Calculated properties

According to r²SCAN, a neutral tungsten vacancy defect in WMo (Imma) (36 atoms/cell) has an electronic density of states near the Fermi level (within about 0.4 eV) of 0.505 states/eV per atom. According to PBEsol+D3, a substitutional germanium impurity at the bismuth site in BiAl3O6 (R3) (sublattice concentration 1/4) (remark: doubtful: it includes the strain energy of another functional's geometry) has a substitution energy of 0.52 eV. According to PET-MAD-S 1.6 (machine-learned potential), Pt2GeSi (Pmma) has a minimum optical phonon frequency ω_min at the Γ point (imaginary modes negative) of 44.01 1/cm. At the PBE level, Ta2WCN2 (Amm2) shows a length of lattice vector a of 2.900 Å, a cell length b of 9.178 Å, a cell length c of 5.185 Å, a D_calc of 14.10 g/cm3, a mean NN distance of 2.071 Å and a minimum distance between any two atoms of 2.015 Å. According to PBE+D3(BJ), a substitutional antimony impurity at the tantalum site in TaMoS4 (P-6m2) (dopant: Sb, 14.3%) has a length of lattice vector a of 3.246 Å, a cell length c of 12.05 Å, an average bond length at the dopant site (6 nearest neighbors) of 2.576 Å and a relative change in mean atomic volume of 1.481 %. In the lab, bulk TlInS2 (layered, C2/c) shows a band gap of 2.28 eV (fundamental absorption edge). At the HSE06@PBE level, the (100) face of TlSe-type TlInS2 (7.7 Å thick film) shows a calculated band-gap energy of 1.99 eV. According to MACE-MPA-0 (machine-learned potential), Ba3EuO4 (Pm-3m) (remark: doubtful: the cell and its end members may not have kept one structure) has a mixing energy relative to EuO and BaO in the Fm-3m structure of 63.40 meV atom⁻¹. At the r2SCAN+D3(BJ)-ATM level, Al5In2GaAs8 (I-4m2) shows an electron effective mass m* of 0.14 m_0. According to PBE, the (11-20) face of GaAlN2 (P3m1) (4.7 Å thick film) has an IP of 5.45 eV. In the lab, SnSSe (alloy, P-3m1) shows a band gap of 1.59 eV (nanostructure, diffuse reflectance). According to HSE06, SnSSe (Cm) has a calculated band-gap energy of 1.47 eV. At the PBEsol level, HfTiO4 (I-4m2) (under -1.6% of biaxial strain in the (001) plane) shows a length of lattice vector a of 3.823 Å and a cell length c of 10.23 Å. At the PBE level, SnSi4C5 (R3m) (remark: doubtful: it includes the strain energy of another functional's geometry) shows an enthalpy of formation of 0.06 eV atom⁻¹. At the PBE level, the (11-20) surface of PdTeSe (P3m1) (5.9 Å film) shows a mean NN distance of 2.546 Å, a height difference between the highest and lowest nuclei in the film of 3.698 Å and a minimum distance between any two atoms of 2.461 Å. According to PBEsol, SnGeSi (Imm2) has a cell volume per atom of 25.2 Å³/atom. According to r²SCAN, Nb2MoSi6 (C222) has a length of lattice vector a of 4.716 Å, a cell length b of 8.255 Å and a cell length c of 6.533 Å. At the PET-OMat-S (machine-learned potential) level, the (110) surface of LaPtGe (I41md) (7.5 Å film) shows a surface energy σ of 0.91 J/m2. As measured, HfSiO4 (I41/amd) has a volume of 10.73 Å³/atom (diffraction). According to MACE-MPA-0 (machine-learned potential), HfSiO4 (I41/amd) has a cell volume per atom of 11.0 Å³/atom. According to SevenNet-l3i5 (machine-learned potential), the (110) surface of MgCd2ZnS2O2 (Amm2) (7.0 Å film) has a surface energy σ of 0.63 J/m2. At the r²SCAN level, the (110) face of IrSn4 (Ccce) (5.6 Å thick film) shows a work function φ of 4.39 eV. According to PET-OMat-S (machine-learned potential), the (100) face of Cr3Fe2 (C2/m) (17.1 Å thick film) has a surface energy σ of 3.00 J/m2. At the PET-OMAD-S (machine-learned potential) level, Rb2SnI6 (Fm-3m) shows an enthalpy of formation of -1.02 eV atom⁻¹. At the PBEsol level, CuCoMnNi (P4mm) shows a net magnetic moment μ of 0.93 μB/atom. At the MS2 level, the (11-20) face of TiTaSi2 (P-6m2) (4.4 Å thick film) shows an electronic density of states near the Fermi level (within about 0.2 eV) of 0.812 states/eV per atom. At the PBEsol level, a substitutional germanium impurity at the silicon site in full-Heusler Co2FeSi (dopant: Ge, 25%) shows a net spin magnetic moment per cell of 20.47 μB and a maximum atom-resolved spin moment of 2.663 μB.